DFT results

- Cu4As (space group I4/m), +2.4% uniaxial strain along [110]: r2SCAN density of states within about 0.2 eV of the Fermi level 0.289 states/eV per atom, energy relative to the unstrained cell 2.023 meV/atom, uniaxial stress, positive in tension 1.946 GPa
- wolframite-type GaNbO4: PET-OMAD-S (machine-learned potential) bulk modulus 196 GPa
- Ag4Zn2Si2Se3S5 (space group P1): PET-OMat-S+D3(BJ) (machine-learned potential) volume 21.6 Å³/atom
- Na5Ga2 (space group R-3m, #166): PBEsol calculated band gap 0.00 eV
- K3Ag2AuF6 (space group C2/m, #12): PBEsol lowest optical phonon at the zone centre (negative if imaginary) -32.92 cm⁻¹, mean electronic relative permittivity 2.667, long-wavelength refractive index (mean over directions) 1.633
- TiNi2Cu (space group P4/mmm, #123): LDA density of states within about 0.2 eV of the Fermi level 0.413 states/eV per atom, mean Fermi velocity 4.080 10⁵ m/s
- ScTlSSe (space group P-6m2): PBEsol (remark: doubtful) static dielectric constant 27.8
- TiCo3Zn2 (space group P4/mmm): HSE06 calculated band gap 0.00 eV
- SnGeSi2O8 (space group P2/m, #10): PBEsol electron effective mass 0.30 m_e
- NiSn (space group P213, #198): optB88-vdW (remark: without LO-TO splitting) highest zone-center phonon 190 cm-1
- SrHfCu4Al2 (space group P-6m2, #187): PBEsol resistivity at 300 K 25.7 μΩ cm
- SnO (space group Pmn21): LDA (remark: doubtful: it relaxed to a cell whose proportions differ from the given one's by over 8%) volume 17.0 Å³/atom [measured: SnO (P4/nmm): volume = 18.13 Å³/atom (296 K, diffraction)]
- CaAuSb (space group P63mc, #186), -2.4% [1-100] uniaxial strain: PET-OMat-S (machine-learned potential) volume 25.3 Å³/atom [measured: unstrained CaAuSb (P63/mmc): volume = 23.85 Å³/atom (diffraction)]
- Ba2LaFeO6 (space group Fm-3m, #225): BLYP (remark: not the ground state) volume 15.7 Å³/atom
- InAg3 (space group Pmmm, #47): PBEsol volume 17.9 Å³/atom [measured: InAg3 (Pm-3m): volume = 17.79 Å³/atom (diffraction)]
- PbCu2O3 (space group Cmmm, #65): r2SCAN (remark: without LO-TO splitting) highest zone-center phonon 578 cm-1
- HfWTi2Si4 (space group Pm, #6): PET-OMat-S (machine-learned potential) shear modulus (Hill average) 95.40 GPa, Young's modulus (Hill average) 239.8 GPa, Poisson's ratio (Hill average) 0.257, longitudinal speed of sound in a polycrystal 6.112 km/s, transverse speed of sound in a polycrystal 3.497 km/s, elastic Debye temperature 467.2 K
- Mg4LaY (space group F-43m, #216), -4.5% biaxial (110) strain at constant perpendicular cell length: MS-PBEl calculated band gap 0.00 eV
- ScAgSe2 (space group C2/m): PET-OMAD-S (machine-learned potential) volume 20.8 Å³/atom
- HgCd3ZnTe5 (space group R3m, #160): PBEsol formation energy -0.32 eV/atom
- 4H-ZnS, -0.5% [0001] uniaxial strain: HSE06 calculated smallest direct gap 3.323 eV, energy relative to the unstrained cell 0.180 meV/atom, uniaxial stress, positive in tension -1.119 GPa [measured: unstrained ZnS (4H, P63mc): band gap = 3.85 eV]
- ScIn2GaN4 (space group C2/m, #12), under biaxial strain of +3% in the (010) plane: r2SCAN longest distance from Ga to its first shell of neighbours 2.344 Å, strain normal to the (010) plane -1.520 %
- CaZnGa (space group P63/mmc, #194): PET-OMAD-S (machine-learned potential) shear modulus (Hill average) 38.73 GPa, Young's modulus (Hill average) 90.96 GPa, elastic constant C11 129.8 GPa, elastic constant C12 22.87 GPa, elastic constant C13 23.33 GPa, elastic constant C33 54.13 GPa
- Ba3SrAg4Te6 (space group Cm, #8): PBEsol transverse speed of sound in a polycrystal 1.679 km/s, elastic Debye temperature 177.2 K